First-principles data

r2SCAN predicts that Ag at the Au position (Ag_Au) (12-fold site) in BiAu5Mg (space group P4/mmm) (site fraction 1/20) has a density of electronic states g(E) within roughly 0.4 eV on either side of the Fermi level of 0.341 states/eV per atom.
PBEsol predicts that Sn2In3Au3 (space group Pmm2) has a lattice constant a of 3.338 Å, a b of 3.369 Å, a length of lattice vector c of 15.87 Å, a volumetric mass density of 10.91 g/cc, an average nearest-neighbour interatomic distance of 3.037 Å and a minimum interatomic distance of 2.839 Å.
TASK gives WAs2(0 1 0) (space group C2/m) (film 9.9 angstroms in thickness) a WF of 4.61 eV.
r2SCAN gives ZnAs2 (space group Pna2_1) a ΔEf of -0.22 eV per atom. Experiment gives ZnAs2 (P21/c) a formation enthalpy of -41.8 kJ/mol (single crystal, 298.15 K).
SCAN+rVV10 gives Ag substituting for Pd in PdCu7 (space group Fm-3m) (1 in 4) a density of electronic states g(E) within roughly 0.4 eV on either side of the Fermi level of 0.269 states/eV per atom.
PBEsol predicts that lukechangite-(Ce) (Ce2Na3C4O12F) has a highest spin magnetic moment among all atomic sites of 0.931 μB.
WC gives BiAg6AsO8 (space group R3) (remark: doubtful: it includes the strain energy of another functional's geometry) a ΔE_mix vs. R3c Ag3AsO4 and R3c Ag3BiO4 of 44.16 meV/atom.
r2SCAN gives a neutral Cs vacancy (V_Cs) (site 1 of 2) in Ni3CdCs4F12 (space group R-3m) (40 atoms/cell) a total magnetization of the cell of 13 μB and a highest spin magnetic moment among all atomic sites of 1.942 μB.
PET-MAD-S 1.6 (machine-learned potential) predicts that AgAu4Pd4(1 0 0) (space group I4/mmm) (film 4.2 angstroms in thickness) has a γ_surf of 1.47 J/m².
r2SCAN gives Ta substituting for Ca (11-fold site) in Ca2CuGe2 (space group C2/m) (1 in 12) a density of electronic states g(E) within roughly 0.4 eV on either side of the Fermi level of 0.292 states/eV per atom.
PBEsol predicts that GaZn3La4 (space group R-3m) has a volume per atom of 25.2 Å³/atom.
optPBE-vdW predicts that NiRbBr3(10-10) (space group P6_3/mmc) (film 12.5 angstroms in thickness) (remark: not the ground state) has a CBM depth below vacuum of 4.32 eV.
r2SCAN+D3(BJ)+SOC predicts that Zn2Pd5Mg(1 0 0) (space group I4/mmm) (film 4.1 angstroms in thickness) (remark: doubtful: it includes the strain energy of another functional's geometry) has a γ_surf of 1.82 J/m².
WC predicts that Zn2Au2La(1 0 0) (space group I4/mmm) (film 8.2 angstroms in thickness) has a WF of 3.04 eV.
HSE06 gives Mn at the Ru position (Mn_Ru) in NiRuHfSc (space group F-43m) (site fraction 1/8) a ΔE_sub of 3.10 eV.
HSE06 predicts that Fe at the Cr position (Fe_Cr) (12-fold site) in Cr23C6 (space group Fm-3m) (site fraction 1/23) has a density of electronic states g(E) within roughly 0.4 eV on either side of the Fermi level of 0.432 states/eV per atom.
vdW-DF3-opt2 predicts that Zn2La3(1 0 1) (space group I4/mmm) (film 11.0 angstroms in thickness) has a WF of 3.52 eV.
PBEsol gives ScHfIrCu (space group F-43m) a lowest zone-centre optic mode frequency (negative when imaginary) of 89.59 cm^-1.
HSE06 gives ZnCu2Sr2 (space group C2/m) a bulk elastic modulus of 30 GPa.
MS1 predicts that Ni3RuY2P4 (space group P-4m2) has a density of electronic states g(E) within roughly 0.4 eV on either side of the Fermi level of 0.405 states/eV per atom.
HSE06 gives In4ZnCa(1 1 0) (space group Cmcm) (film 4.3 angstroms in thickness) (remark: doubtful: it includes the strain energy of another functional's geometry) a γ_surf of 0.59 J/m².
HSE06 predicts that Ag2LaSrGe2 (space group P-3m1) has a density of electronic states g(E) within roughly 0.2 eV on either side of the Fermi level of 0.462 states/eV per atom.
PET-OMat-S (machine-learned potential) gives Pd3NiCo12 (space group P-6m2) a ΔEf of 0.05 eV per atom.
r2SCAN gives Ru5Ir (space group P-62m) a lattice constant a of 4.693 Å and a length of lattice vector c of 4.278 Å.
mBEEF gives W at the Bi position (W_Bi) in GeBi2Te4 (space group R-3m) (site fraction 1/8) a total magnetization of the cell of 3 μB and a highest spin magnetic moment among all atomic sites of 2.008 μB.
PBEsol predicts that MoBaO4 (space group P2_1/m) has a bulk elastic modulus of 39 GPa. Experimentally, MoBaO4 (scheelite, I41/a) has a bulk modulus of 56 GPa (high-pressure synchrotron powder X-ray diffraction).
PBEsol+DMFT gives V substituting for Cr in Cr4AgZnS8 (space group F-43m) (12.5% V) a largest screened d-shell local moment in the paramagnetic phase of 3.051 μB and a largest instantaneous d-electron local moment of 3.283 μB.
optB88-vdW gives Au at the Ni position (Au_Ni) in NiCuP (space group F-43m) (site fraction 1/8) (remark: doubtful: it includes the strain energy of another functional's geometry) a ΔE_sub of 1.53 eV.
DD-RSH-CAM predicts that a neutral Cs vacancy (V_Cs) in AgCsO (space group I4/mmm) (36 atoms/cell) (remark: doubtful) has a calculated maximum gap around the Fermi energy of 2.196 eV.
HSE06 gives HgPb2S2I2(0 1 0) (space group C2/m) (film 4.4 angstroms in thickness) a calculated smallest direct gap of 3.251 eV.
HSE06 predicts that a (110) slab of Mo2Ti (about 11 Å thick, with tantalum in place of the outermost titanium) has a calculated band gap of 0.00 eV.
rMS-RPBEl gives Cu3Au-type InPt3 a density of electronic states g(E) within roughly 0.4 eV on either side of the Fermi level of 0.681 states/eV per atom.